Simulation summary

A two-dimensional (2D) nanosheet of GST-124 (GeSb2Te4) (R3m) (layer count 1) was studied in HSE06, where its computed band gap E_g equals 0.67 eV.
A two-dimensional (2D) nanosheet of Zr2S2TeSe was studied in revTPSS (remark: doubtful: the gap is so narrow that the bands may be crossed or inverted), where its computed band gap E_g equals 0.07 eV.
Within HSE06@PBE, the (001) surface of rock-salt PbS (Fm-3m) (8.8 Å film) is found to have a computed band gap E_g of 1.37 eV. In experiments on bulk PbS (Fm-3m), the band gap is 0.42 eV (300 K).
Within PBE, the (110) surface of stishovite (silicon(IV) oxide) (P4_2/mnm) (9.0 Å thin film) is found to have a computed band gap E_g of 3.57 eV. As measured, bulk SiO2 (P42/mnm) has an optical gap of 8.75 eV (single crystal, 290 K, optical absorption threshold).
Within r2SCAN, a two-dimensional (2D) nanosheet of Ge4SSe3 (Pmc2_1) (layer count 1) is found to have a computed band gap E_g of 1.44 eV. Experimentally, GeS0.25Se0.75 (alloy, Pnma) has a band gap of 1.27 eV (nanostructure, diffuse reflectance).
The (010) surface of ScAlN2 (Pna21) (6.8 Å film) was studied in HSE06, where its computed band gap E_g equals 3.54 eV.
Within HSE06@PBE, SiGeC4N8 (P-43m) is found to have a computed band gap E_g of 5.54 eV.
Within r2SCAN, the (110) surface of zinc-blende gadolinium(II) oxide (5.7 Å thin film) (remark: not the ground state) is found to have a computed band gap E_g of 0.00 eV.
Ti3Sr2BaO9 (P-3m1) was studied in r2SCAN, where its computed band gap E_g equals 2.22 eV.
Within vdW-DF-cx, gamma-gallium monoselenide is found to have a computed band gap E_g of 1.02 eV. In the lab, GaSe (R3m) shows a band gap of 2.1 eV (Photoluminescence).
Within HSE06@PBE, the (010) surface of Al3InAs4 (Cm) (10.2 Å thin film) is found to have a computed band gap E_g of 1.44 eV.
Within PBE, the (11-20) surface of Ga2NAs (P3m1) (7.3 Å thin film) is found to have a computed band gap E_g of 0.56 eV.
delafossite AlAuO2 (R-3m) was studied in PBE, where its computed band gap E_g equals 0.72 eV.
The (11-20) surface of HgCdSe2 (P3m1) (4.3 Å thin film) was studied in PBEsol, where its computed band gap E_g equals 1.72 eV.
Within r2SCAN, BiBaO2Cl (Cmcm) is found to have a computed band gap E_g of 3.75 eV. Measurements on BiBaO2Cl (Cmcm) find a band gap of 3.71 eV (powder, UV-vis diffuse reflectance).
A (110)-cut slab of elemental lithium (Li) (about 11 Å thick, with cadmium in place of the outermost lithium) was studied in PBEsol, where its computed band gap E_g equals 0.00 eV.